{"formula": "MnP-type MoAs", "sg": "Pnma", "case": "(101) surface, slab: large", "xc": "r2SCAN meta-GGA", "adsorption energy of F by r2SCAN [eV]": -1.23}
{"formula": "Zn₅SbO₇F", "sg": "No. 31", "xc": "a hybrid's calculation of manganese's light (HSE06 ΔSCF on r2SCAN+U's structure, scaled to measurement)", "energy of Mn²⁺'s emission [eV]": 2.43}
{"formula": "AgLa₃SiSe₇", "sg": "No. 173", "xc": "r2SCAN+rVV10, without spin-orbit coupling, averaged at 300 K, over all directions", "mean hole mass [mₑ]": 1.54}
{"formula": "CdPt₂Ti", "sg": "No. 51", "xc": "r2SCAN meta-GGA", "energy of formation [eV/atom]": -0.71}
{"formula": "YTm₃S₆", "sg": "No. 146", "xc": "r2SCAN meta-GGA", "bulk modulus [GPa]": 81}
{"formula": "BaGe (001) surface", "sg": "No. 19", "xc": "r2SCAN meta-GGA", "surface energy [J/m2]": 0.50}
{"formula": "MnFe6Al", "sg": "Cmmm", "xc": "r2SCAN meta-GGA", "energy of formation [eV/atom]": -0.03}
{"formula": "Zr2Ag2Al", "sg": "P4/mbm", "xc": "r2SCAN meta-GGA", "net moment [μB/atom]": 0.00}
{"formula": "VHfB₄", "sg": "No. 71", "xc": "r2SCAN meta-GGA", "shear modulus [GPa]": 236, "Young's modulus [GPa]": 538}
{"formula": "WNb₅Li₆OF₃₅ (001) surface", "sg": "No. 1", "xc": "r2SCAN+rVV10", "remark": "from the mean of two unlike faces", "semilocal ionisation energy [eV]": 10.08, "semilocal electron affinity [eV]": 5.48}
{"formula": "GaInN₂", "sg": "No. 122", "xc": "r2SCAN meta-GGA", "density [g/cm³]": 6.62, "energy above competing phases [meV/atom]": 33, "cohesive energy [eV/atom]": 4.05}
{"formula": "Pt8Te7", "sg": "R3m", "xc": "r2SCAN+rVV10", "bulk modulus [GPa]": 50}